Q: What does PBE0@PBE give for neutral Sb on the As site in BiSbAs2O10 [P-1, triclinic] (28-atom host supercell)?
A: The calculated widest band gap in the vicinity of the Fermi level is 3.124 eV and the calculated E_LUMO − E_HOMO is 3.124 eV.

Q: What does DFT-PBEsol give for Sr replacing Ba in BaAlBO3F2 [P-62c, hexagonal] (site fraction 1/6)?
A: The calculated widest band gap in the vicinity of the Fermi level is 6.209 eV and the calculated E_LUMO − E_HOMO is 6.209 eV.
In experiments on undoped BaAlBO3F2 (P-62c), the optical gap is 7.52 eV (UV absorption edge).

Q: What does RPBE give for neutral Se on the S site in MgCdSSe [P3m1, trigonal] (36-atom host supercell)?
A: The calculated widest band gap in the vicinity of the Fermi level is 1.633 eV and the calculated E_LUMO − E_HOMO is 1.633 eV.

Task: estimate the HSEsol result for Sc substituting for Al (site 2 of 6) in GaAl3N4 [Pm] (1 in 12).
Answer: calculated widest band gap in the vicinity of the Fermi level 4.758 eV and calculated E_LUMO − E_HOMO 4.758 eV
Experiment gives Al0.75Ga0.25N (alloy, wurtzite, P63mc) a band gap of 5.25 eV (film, 300 K, deep-UV photoluminescence).

Task: estimate the DFT-PBEsol result for a neutral H-site vacancy in BaHCl (barium hydride chloride) [P4/nmm, tetragonal] (24-atom host supercell).
Answer: calculated widest band gap in the vicinity of the Fermi level 2.670 eV and calculated E_LUMO − E_HOMO 0.152 eV

Task: estimate the DFT-PBE result for Pb substituting for Al (3-fold site) in Al5GaN4P2 [P31m] (20% Pb).
Answer: calculated widest band gap in the vicinity of the Fermi level 0.818 eV and calculated E_LUMO − E_HOMO 0.000 eV

Task: estimate the DFT-PBEsol result for neutral Ge on the Si site (site 2 of 3) in GeSi9 [I-4, tetragonal] (40-atom host supercell) (remark: doubtful: the k-points may have missed a band edge, or a crossing of bands).
Answer: calculated widest band gap in the vicinity of the Fermi level 0.517 eV and calculated E_LUMO − E_HOMO 0.517 eV

Task: estimate the DFT-HSE06 result for a neutral In vacancy (site 3 of 3) in In3GaAl2N6 [P1] (24-atom cell).
Answer: calculated widest band gap in the vicinity of the Fermi level 1.121 eV, calculated E_LUMO − E_HOMO 1.121 eV, total magnetization of the cell 3 μ_B and maximum local spin moment 0.568 μ_B

Q: What does PBE0 give for Ag replacing Ca in CaIn2O4 (calcium indate) [I41/amd, tetragonal] (site fraction 1/4)?
A: The calculated widest band gap in the vicinity of the Fermi level is 1.956 eV, the calculated E_LUMO − E_HOMO is 0.000 eV, the total magnetization of the cell is 1 μ_B and the maximum local spin moment is 0.331 μ_B.
In the lab, undoped CaIn2O4 (orthorhombic, Pnma) shows a band gap of 3.88 eV (powder, diffuse reflectance).

Q: What does PBE0 give for Se replacing Cl in Li2ZnCl4 (lithium tetrachlorozincate) [I41/amd, tetragonal] (site fraction 1/16) (remark: doubtful)?
A: The calculated widest band gap in the vicinity of the Fermi level is 3.300 eV, the total magnetization of the cell is 1 μ_B and the maximum local spin moment is 0.535 μ_B.

Task: estimate the DFT-PBEsol result for Si3Ge3N8 [Cc, monoclinic].
Answer: calculated widest band gap in the vicinity of the Fermi level 3.428 eV and calculated E_LUMO − E_HOMO 3.428 eV

Q: What does LAK give for HfZrO4 (HZO) [I41/a, tetragonal]?
A: The calculated widest band gap in the vicinity of the Fermi level is 4.993 eV and the calculated E_LUMO − E_HOMO is 4.993 eV.

Q: What does DFT-PBE give for Zr replacing La in KLaO2 [R-3m, rhombohedral] (14.3% Zr doping)?
A: The calculated widest band gap in the vicinity of the Fermi level is 3.764 eV and the calculated E_LUMO − E_HOMO is 0.000 eV.

Q: What does HSE06@PBE give for a neutral O vacancy (next to 2 Ge) in SiGe3N4O2 [P1] (30-atom cell)?
A: The calculated widest band gap in the vicinity of the Fermi level is 4.227 eV and the calculated E_LUMO − E_HOMO is 4.227 eV.

Q: What does DFT-PBEsol give for a neutral Cl vacancy in KCdCl3 [Pm-3m] (40-atom cell)?
A: The calculated widest band gap in the vicinity of the Fermi level is 1.635 eV and the calculated E_LUMO − E_HOMO is 0.000 eV.

Task: estimate the DFT-r2SCAN result for Ge3Si [Cm, monoclinic].
Answer: calculated widest band gap in the vicinity of the Fermi level 0.215 eV and calculated E_LUMO − E_HOMO 0.215 eV